{"formula": "RbBiO2", "sg": "C2/c", "xc": "r2SCAN meta-GGA", "atomic volume [Å³ per atom]": 21.4}
{"formula": "hexagonal ScMn6Si6", "sg": "P6/mmm, No. 191", "xc": "r2SCAN meta-GGA", "atomic volume [Å³ per atom]": 13.0}
{"formula": "CaIrO3", "sg": "Cmcm", "case": "(130) surface", "xc": "r2SCAN meta-GGA", "surface formation energy [J m⁻²]": 1.37}
{"formula": "orthorhombic BaTi2O5 (BT2)", "sg": "Pnma, No. 62", "xc": "r2SCAN meta-GGA", "bulk elastic modulus [GPa]": 108}
{"formula": "tetragonal MnIn3(310)", "sg": "P42/mnm, No. 136", "xc": "r2SCAN meta-GGA", "work function φ [eV]": 4.10}
{"formula": "Ba3SnN", "sg": "P63/mmc", "case": "(11-20) surface", "xc": "r2SCAN+rVV10", "work function φ [eV]": 2.27}
{"formula": "K3Ag3Sb2", "sg": "R-3m", "xc": "r2SCAN+rVV10", "enthalpy of formation [eV/atom]": -0.40}
{"formula": "orthorhombic LiCu2O2", "sg": "Pnma, No. 62", "experimental value": "ordered moment 0.85 μB (orthorhombic, for Cu, NMR and neutron diffraction)", "xc": "r2SCAN meta-GGA", "largest local moment [Bohr magnetons]": 0.61, "μ_0M_s [T]": 0.00, "E(lowest non-FM order) − E(FM) [meV per magnetic atom]": -6}
{"formula": "tetragonal Ti2MoTl", "sg": "P4/mmm, No. 123", "xc": "r2SCAN meta-GGA", "G [GPa]": 60, "E-modulus [GPa]": 157}
{"formula": "orthorhombic HfFeAl", "sg": "Amm2, No. 38", "xc": "PBEsol+DMFT at 600 K with a fixed double counting, paramagnetic", "theoretical paramagnetic-phase band gap from dynamical mean-field theory [eV]": 0.0, "m*/m_DFT from DMFT": 2.35, "Sommerfeld constant per formula unit calculated within DMFT [mJ/(mol K²)]": 32.3, "largest equal-time local moment ⟨m_z²⟩^(1/2) from dynamical mean-field theory (DMFT) [Bohr magnetons]": 2.09, "largest PM-state long-lived site magnetic moment along one axis calculated with DMFT [Bohr magnetons]": 1.18}
{"formula": "dimer-phase caesium antimony iodide", "experimental value": "Cs3Sb2I9 (P-3m1): volume 45.73 Å³/atom (diffraction)", "xc": "r2SCAN meta-GGA", "atomic volume [Å³ per atom]": 47.3}
{"formula": "cubic Zr3WN6", "sg": "Ia-3, No. 206", "xc": "r2SCAN meta-GGA", "ρ_calc [g cm⁻³]": 7.20, "ΔE vs. competing phases [meV/atom]": 26, "cohesive energy of the solid [eV/atom]": 6.76}
{"formula": "orthorhombic Zr3S4", "sg": "Cmmm, No. 65", "xc": "r2SCAN meta-GGA", "magnetic moment per atom [μ_B/atom]": 0.00}
{"formula": "orthorhombic Pd4SnSi", "sg": "Pmc21, No. 26", "xc": "r2SCAN+rVV10", "bulk elastic modulus [GPa]": 163}
{"formula": "Co2Sc2O3S2", "sg": "Imm2", "case": "(010) surface", "xc": "r2SCAN meta-GGA", "remark": "perhaps lowered by a distortion", "surface formation energy [J m⁻²]": 0.72}
{"formula": "tetragonal W2MnB2", "sg": "P4/mbm, No. 127", "xc": "r2SCAN+DMFT at 600 K with a fixed double counting, paramagnetic", "theoretical paramagnetic-phase band gap from dynamical mean-field theory [eV]": 0.0, "instantaneous local moment (DFT+DMFT) [Bohr magnetons]": 2.326}
{"formula": "Co2MnSn", "sg": "F-43m", "xc": "r2SCAN meta-GGA", "G [GPa]": 31, "E-modulus [GPa]": 85}
{"formula": "rhombohedral GaNb4Te4Se4", "sg": "R3m, No. 160", "xc": "r2SCAN+rVV10", "ρ_calc [g cm⁻³]": 6.38, "ΔE vs. competing phases [meV/atom]": -10, "cohesive energy of the solid [eV/atom]": 4.68}
{"formula": "orthorhombic Y2HfO5", "sg": "Cmcm, No. 63", "xc": "r2SCAN meta-GGA", "theoretical VBM–CBM gap [eV]": 4.74}
{"formula": "zirconium tin carbide MAX phase(10-10)", "xc": "r2SCAN meta-GGA", "surface formation energy [J m⁻²]": 1.58}
{"formula": "scheelite-type lithium scandium tetrafluoride", "xc": "r2SCAN meta-GGA", "ρ_calc [g cm⁻³]": 3.42, "ΔE vs. competing phases [meV/atom]": -9, "cohesive energy of the solid [eV/atom]": 5.42}
{"formula": "monoclinic (NH4)2Cu(C2O4)2", "sg": "P21/c, No. 14", "xc": "r2SCAN+rVV10", "remark": "the magnetic order is undecided", "magnetic moment per atom [μ_B/atom]": 0.04}
{"formula": "tetragonal Pt5InSi(112)", "sg": "P4/mmm, No. 123", "xc": "r2SCAN meta-GGA", "surface formation energy [J m⁻²]": 1.64}
{"formula": "hexagonal V5Ge3B", "sg": "P63/mcm, No. 193", "case": "NM calculation", "xc": "r2SCAN meta-GGA", "theoretical VBM–CBM gap [eV]": 0.00}